First-principles data

NbBa2BiO6 [P4/mmm, No. 123]
functional: DFT (PBEsol)
bulk modulus: 121 GPa

wüstite (FeO)
functional: PET-OMat-S (machine-learned potential)
elastic constant C11: 121.2 GPa
elastic constant C12: 149.2 GPa
elastic constant C44: 49.54 GPa
expt.: C11 217 GPa (cubic, single crystal, nonstoichiometric wüstite, zero-pressure value of linear fit below 4.7 GPa, GHz ultrasonic interferometry), C12 121 GPa (wüstite, single crystal), C44 46 GPa (wüstite, single crystal)

2H-Ag
functional: EAM (force field)
remark: without LO-TO splitting
top optical phonon: 169 cm-1

ZnCdTe2 [P3m1, No. 156]
functional: DFT (PBEsol)
energy of formation: -0.37 eV/atom

Sn4S5Se3 [Cm, No. 8]
functional: r2SCAN+rVV10
remark: doubtful: it includes the strain energy of another functional's geometry
energy of formation: -0.53 eV/atom

CaLi2GeO4 [I-42m, No. 121], -1.5% isotropic strain within the (001) plane
functional: HSE06@PBE
theoretical band gap: 6.24 eV

GaTi3N4 [Pm-3m, No. 221]
functional: rSCAN
theoretical band gap: 0.00 eV

BaTi2FeF11 [I4/m]
functional: r2SCAN meta-GGA
net moment: 0.34 μB/atom

FeCoPtNi [Pmmm], -1.6% uniaxial strain along [001]
functional: DFT (PBEsol)
volume: 11.9 Å³/atom

BaGa2As2 [P21/c]
functional: PET-OMat-S (machine-learned potential)
volume: 26.9 Å³/atom
expt.: volume 25.62 Å³/atom (200 K, diffraction)

SnSSe, two-dimensional (2D) nanosheet
functional: DFT (PBEsol)
remark: without LO-TO splitting
top optical phonon: 326 cm-1

AlB3N3Sb [Pmm2, No. 25]
functional: r2SCAN+D3(BJ)
remark: doubtful: it includes the strain energy of another functional's geometry
energy of formation: -0.22 eV/atom

NbKSe3 [R3m, No. 160]
functional: revPBE
remark: doubtful: the gap is so narrow that the bands may be inverted
mean electron mass: 0.47 m_e

B20 RuGe, -0.75% isotropic strain within the (001) plane
functional: DFT (PBEsol)
volume: 14.0 Å³/atom

Cu2CoTi [Pmmm, No. 47], uniaxially strained by +1.5% along [100], zero transverse strain
functional: DFT (PBE)
density of states within about 0.2 eV of the Fermi level: 0.649 states/eV per atom
mean Fermi velocity: 3.058 10⁵ m/s
spin polarisation near the Fermi level: -19.96 %
largest spin moment on one atom: 0.611 μB
energy relative to the unstrained cell: 1.862 meV/atom
uniaxial stress, positive in tension: 3.182 GPa

TiLaO2Te [P4/mmm, No. 123]
functional: DFT (PBE)
density: 6.075 g/cm³
mean distance to the nearest neighbour: 2.389 Å
lattice constant a: 4.192 Å
lattice constant c: 5.388 Å
mean distance from the Te site to its 2 nearest neighbours: 2.694 Å

Ti2LaKO6 [Amm2, No. 38], uniaxial [001] strain of +2%
functional: DFT-LDA
theoretical smallest direct gap: 2.626 eV

PdAu [R-3m], -0.5% biaxial strain in the (0001) plane
functional: PET-OMAD-S (machine-learned potential)
volume: 15.6 Å³/atom

ferroelectric orthorhombic HfO2, uniaxial [010] strain of +0.8%
functional: DFT (PBEsol)
lowest optical phonon at the zone centre (negative if imaginary): 122.3 cm⁻¹
mean electronic relative permittivity: 5.076
long-wavelength refractive index (mean over directions): 2.253
expt.: unstrained HfO2 (phase not stated): electronic permittivity 4 (from refractive index squared), refractive index 2.122 (at 589 nm)

GaBPAs [R3m]
functional: DFT (PBEsol)
remark: without LO-TO splitting
top optical phonon: 712 cm-1

CeS [Fm-3m, No. 225]
functional: DFT (PBEsol)
remark: doubtful
density of states within about 0.2 eV of the Fermi level: 2.126 states/eV per atom

HfZr2N3 [Immm, No. 71]
functional: DFT (PBE)
density: 9.309 g/cm³
mean distance to the nearest neighbour: 2.268 Å
lattice constant a: 3.235 Å
lattice constant b: 4.572 Å
lattice constant c: 9.721 Å
mean distance from the Hf site to its 6 nearest neighbours: 2.262 Å

InScSi2O7 [C2, No. 5]
functional: DFT (PBEsol)
lattice constant a: 6.572 Å
lattice constant b: 8.582 Å
lattice constant c: 4.727 Å
density: 4.187 g/cm³
mean distance to the nearest neighbour: 1.726 Å

Ga3In3N4As2 [Cm, No. 8]
functional: PET-OMat-S (machine-learned potential)
bulk modulus: 84 GPa

Ni3Pt3GeSi5 [Pm, No. 6]
functional: vdW-DF-cx
remark: doubtful
density of states within about 0.4 eV of the Fermi level: 0.264 states/eV per atom

Al2Ga3InN6 [P-4m2, No. 115], -2.25% isotropic strain within the (110) plane
functional: r2SCAN+D3(BJ)-ATM
energy relative to the unstrained cell: 10.28 meV/atom
mean in-plane stress, positive in tension: -6.455 GPa

Cd7Si [P4/mmm, No. 123], uniaxial [001] strain of +1%
functional: DFT (PBE)
theoretical band gap: 0.00 eV

GaSe, two-dimensional (2D) nanosheet, uniaxially strained by -1% along a shortest lattice vector
functional: DFT (PBE)
lowest optical phonon at the zone centre (negative if imaginary): 53.50 cm⁻¹

alpha-Sn [Fd-3m, No. 227]
functional: revTPSS
shear modulus (Hill average): 20.19 GPa
Young's modulus (Hill average): 52.26 GPa
elastic constant C11: 61.69 GPa
elastic constant C12: 32.56 GPa
elastic constant C44: 25.14 GPa
Poisson's ratio (Hill average): 0.294
expt.: C11 70 GPa (inelastic neutron scattering data), C12 29.3 GPa (gray tin), C44 36.2 GPa (semiconducting form); Sn (I41/amd): Young's modulus 45 GPa (approximate); Sn (beta (white tin), I41/amd): Poisson's ratio 0.33; Sn (body-centred tetragonal, I41/amd): shear modulus 19 GPa

In2AlPSb2 [P3m1], at 2 GPa
functional: B3PW91
theoretical smallest direct gap: 0.275 eV

GeSi2N4 [Pm, No. 6]
functional: LAK
theoretical band gap: 4.58 eV

LiCsO [P63/mmc, No. 194]
functional: SCAN
hole mass (harmonic mean over directions): 0.910 m_e